rhombohedral SnIn2CdO6 [R-3, #148] was studied in DFT-PBEsol, where its me* equals 0.17 mₑ.
rhombohedral RhTa3Hf2 [R-3m, #166] was studied in DFT-PBEsol, where its electrical resistivity at 300 K equals 22.7 μΩ·cm.
rhombohedral SrBaSe2O6 [R-3, #148] (+1.5% strain along [1-100], no Poisson relaxation) was studied in r2SCANh, where its calculated smallest direct gap equals 5.766 eV.
orthorhombic AlSc3O [Pmmm, #47] was studied in r2SCAN-L, where its mean atomic volume equals 17.0 Å3/atom.
orthorhombic Cu2SiS2Te [Imm2, #44] (under 16 GPa pressure) was studied in DFT-r2SCAN, where its mean atomic volume equals 17.3 Å3/atom.
Within DFT-PBEsol, orthorhombic AgNa2Cl3 [Immm, #71] is found to have a lowest zone-center optical phonon frequency (negative if imaginary) of 54.38 1/cm, a mean high-frequency relative permittivity of 3.321 and a long-wavelength refractive index n∞ averaged over polarisation directions of 1.822.
orthorhombic Al3Ir3TiHf2Mg3 [Imm2, #44] was studied in DFT-r2SCAN, where its mean atomic volume equals 15.9 Å3/atom.
tetragonal RhWTi2 [P4/mmm, #123] was studied in vdW-DF-cx, where its density of states within about 0.2 eV of the Fermi energy equals 0.658 states/eV per atom and its avg. Fermi velocity vF equals 3.744 10⁵ m/s.
Within DFT-HSE06, monoclinic NbBiBa2O6 [C2/m, #12] is found to have a calculated Eg of 3.09 eV. In experiments on NbBiBa2O6 (double perovskite, R-3), the band gap is 2.8 eV (film, 300 K, UV-vis-NIR absorption).
Within PET-OMat-S (machine-learned potential), monoclinic GaTlRb2Se6 [Cm, #8] (remark: doubtful: it relaxed to a cell whose proportions differ from the given one's by over 8%; without LO-TO splitting) is found to have a highest Γ-point phonon frequency of 187 1/cm.
Within SevenNet-l3i5 (machine-learned potential), orthorhombic InMgNO [Pmc21, #26] is found to have an E_form of -1.12 eV per atom.
Within DFT-HSE06, monoclinic CaAs2O6 [C2/m, #12] is found to have an E_form of -1.68 eV per atom.
Within DFT-HSE06, KLa2NbO6 [C2/m] is found to have a minimum first-shell distance around K of 2.623 Å and a first-shell K bond distance (max.) of 3.044 Å.
Within DFT-r2SCAN, orthorhombic CaSr2BaSe4 [Cmmm, #65] (under biaxial strain of +0.75% in the (010) plane) is found to have an a of 8.963 Å, a b-axis lattice constant of 12.54 Å, a unit-cell parameter c of 4.472 Å, a ρ of 4.418 g/cm³, a nearest-neighbor distance averaged over all atoms of 3.088 Å and a minimum first-shell distance around Sr of 3.138 Å.
Within PET-MAD-S 1.6 (machine-learned potential), tetragonal SnCdK2S4 [I-42m, #121] is found to have an E_form of -1.07 eV per atom.
trigonal In2Ag2MgSr [P-3m1, #164] (shear strain of +4.5% between the [1-100] and [0001] directions) was studied in DFT-HSE06 (remark: without LO-TO splitting), where its highest Γ-point phonon frequency equals 185 1/cm.
SrLuCuS3 [Cmcm] was studied in DFT-PBEsol, where its mean atomic volume equals 20.3 Å3/atom. When SrLuCuS3 (Cmcm) is measured, the volume is 21.15 Å³/atom (298 K, diffraction).
orthorhombic Al6Ir2CoNbTi2 [Amm2, #38] was studied in DFT-r2SCAN, where its mean atomic volume equals 14.5 Å3/atom.
monoclinic TaLuS4 [C2/c, #15] (uniaxial [001] strain of +1%) was studied in DFT-HSE06, where its mean atomic volume equals 21.1 Å3/atom.
orthorhombic W7Cr2V3 [Immm, #71] was studied in rev-vdW-DF2, where its density of states within about 0.4 eV of the Fermi energy equals 0.533 states/eV per atom.
hexagonal triberyllium dinitride [P63/mmc, #194] was studied in TM, where its mean atomic volume equals 6.8 Å3/atom. When Be3N2 (Ia-3) is measured, the volume is 6.75 Å³/atom (diffraction).
Within DFT-HSE06, β-cristobalite silicon(IV) oxide [I-42d, #122] (uniaxial [100] strain of +3%) is found to have a unit-cell parameter c of 7.275 Å, a ρ of 2.069 g/cm³, a nearest-neighbor distance averaged over all atoms of 1.608 Å, a minimum first-shell distance around O of 1.607 Å and a first-shell O bond distance (max.) of 1.611 Å. Measurements on unstrained SiO2 (amorphous, fused quartz) find a density of 2200 kg/m³ (298 K). Measurements on unstrained SiO2 (β-cristobalite, I-42d) find a = 5.07, c = 7.17 Å.
Ba2La2O2Se2S [C2/m] was studied in DFT-PBEsol, where its mean atomic volume equals 26.1 Å3/atom.
hexagonal carborundum [P-6m2, #187] (uniaxial [0001] strain of -1%) was studied in GW (G0W0 from r2SCAN), where its calculated smallest direct gap equals 2.768 eV. In the lab, unstrained SiC (3C, F-43m) shows a smallest direct gap of 6.0 eV (298 K).